Computed values

- zinc-blende HgSe (space group F-43m), at 2 GPa: Stillinger-Weber (force field) (remark: without LO-TO splitting) highest zone-center phonon frequency 224 cm⁻¹ [experiment: HgSe (F-43m) at ambient pressure: highest zone-centre phonon = 133 cm⁻¹ (90 K, Raman scattering)]
- CdCl2-type nickel dichloride (space group R-3m), +2% biaxial strain in (0001), no Poisson relaxation: DFT-LDA (remark: without LO-TO splitting) highest zone-center phonon frequency 274 cm⁻¹
- SnGe2SiS5 (space group Cm): PET-OMat-S (machine-learned potential) (remark: without LO-TO splitting) highest zone-center phonon frequency 452 cm⁻¹
- PbHgSeTe (space group R3m): PBE+D3(BJ) (remark: without LO-TO splitting) highest zone-center phonon frequency 167 cm⁻¹